Calculated properties

Formula  Space group  Case  Theory  Remark  Result  lab value
AlBNP  P-6m2  -  r2SCAN+D3(BJ)  -  computed Eg 0.29 eV  -
FeCo2BSn  P4/mmm  -  LDA  -  net spin moment 0.12 Bohr magnetons per atom  -
alpha-Co  P6_3/mmc  -  MEAM (force field)  -  mean atomic volume 11.1 Å³/atom  volume 11.08 Å³/atom (diffraction)
Zr3CN  R-3  -  MS2  doubtful: it includes the strain energy of another functional's geometry  E_f -1.11 eV/atom  -
ZnCdS2  Pmmm  3 + 3 superlattice  PBE  -  near-Fermi-level density of states (DOS, window half-width ≈ 0.4 eV) 0.094 states/eV per atom  -
Ta3Nb3As2P4  Pmm2  SL with (m, n) = (2, 2)  PBEsol  -  near-Fermi-level density of states (DOS, window half-width ≈ 0.4 eV) 0.235 states/eV per atom  -
ordered InSe0.5S0.5  -  2D sheet, bilayer, parallel stacking, S over Se  PBE+D3(BJ)  doubtful  VBM depth below vacuum 5.71 eV  -
WS2  -  2D sheet, 180°-twisted bilayer, S-on-S stacking  HSE06  -  computed Eg 2.12 eV  -
PbSnSTe  R3m  -  PBE  -  E_f -0.39 eV/atom  -
PdPtTe2Se2  P3m1  SL with (m, n) = (2, 2)  PBEsol  -  near-Fermi-level density of states (DOS, window half-width ≈ 0.4 eV) 0.378 states/eV per atom  -
SrCo2As2  I4/mmm  -  PBE  -  near-Fermi-level density of states (DOS, window half-width ≈ 0.4 eV) 0.730 states/eV per atom; spin polarisation in the vicinity of the Fermi level 15.88 %; largest single-site spin moment (m_max) 0.517 μ_B  -
ordered Cd0.25Mg0.75Se  Cm  -  PBEsol  -  mean atomic volume 26.7 Å³/atom  -
CdF2  -  2D sheet, parallel-stacked bilayer with F directly above non-interfacial F  PBE+D3(BJ)  -  computed minimum vertical band gap 3.468 eV  -
HfTiCN  P3m1  SL with (m, n) = (3, 3)  LDA  -  near-Fermi-level density of states (DOS, window half-width ≈ 0.4 eV) 0.289 states/eV per atom  -
YScO3  P6_3/mmc  -  HSE06  -  computed Eg 4.89 eV  YScO3 (amorphous): band gap 6.0 eV (film)
PtSe2  -  sheet, two layers, parallel, Se over a deeper Se  PET-OMAD-S+D3(BJ) (machine-learned potential)  -  bilayer binding energy 0.931 J/m2  -
Ga3PAsSb  Cm  -  PET-MAD-S 1.6 (machine-learned potential)  -  mean atomic volume 23.7 Å³/atom  -
B1 ScN  -  -  SevenNet-l3i5 (machine-learned potential)  -  bulk modulus B 198 GPa  bulk modulus 221 GPa (powder, synchrotron XRD in a diamond anvil cell to 53.9 GPa)
LaScO3  P63/mmc  -  LDA  -  direction-averaged hole mass mh (harmonic mean) 1.944 m_e  -
GaS  -  sheet  r2SCAN+D3(BJ)  -  VBM depth below vacuum 6.46 eV  -
HfZrTa2Se8  P2/m  -  r²SCAN  -  computed Eg 0.00 eV  -
HfCl4  P2/c  -  LDA  -  computed Eg 3.77 eV  -
FeCoPtNi  R3m  -  PET-OMat-S (machine-learned potential)  -  mean atomic volume 12.6 Å³/atom  -
AgPtCuAl  P4/mmm  SL with (m, n) = (2, 2)  r²SCAN  doubtful: the k-mesh, or the interpolation on it, may be too coarse  near-Fermi-level density of states (DOS, window half-width ≈ 0.4 eV) 0.256 states/eV per atom  -
ordered CdS0.5Te0.5  P3m1  -  PBE  -  ρ 5.154 g/cm^3; avg. NN distance rNN 2.647 Å; lattice constant a 4.434 Å; unit-cell edge length c 7.276 Å; average distance between S and its 4 nearest neighbours 2.633 Å  -
MoWSSe3  P3m1  SL with (m, n) = (2, 2)  LDA  -  direction-averaged hole mass mh (harmonic mean) 0.891 m_e  -
In2AlGaAs2P2  Pmm2  1 + 1 superlattice  PBEsol  -  ρ 4.656 g/cm^3; avg. NN distance rNN 2.450 Å; lattice constant a 4.062 Å; lattice constant b 4.089 Å; unit-cell edge length c 11.55 Å; average distance between Al and its 4 nearest neighbours 2.429 Å  -
Ti2Ni2SiGe  R3m  SL with (m, n) = (2, 2)  PBEsol  -  computed Eg 0.69 eV  -
NbW2CrAs2  P4mm  -  PBE  -  near-Fermi-level density of states (DOS, window half-width ≈ 0.4 eV) 0.602 states/eV per atom  -
GaAlSbAs  Pm  SL with (m, n) = (1, 1)  PET-OMAD-S (machine-learned potential)  -  E_f -0.22 eV/atom  -
MnCoSi  P6_3/mmc  -  PBEsol  -  net spin moment 0.81 Bohr magnetons per atom  -
ordered In0.5Ga0.5S  -  2D sheet, bilayer, parallel stacking, S over Ga  PBE+D3(BJ)  -  bilayer binding energy 0.286 J/m2  -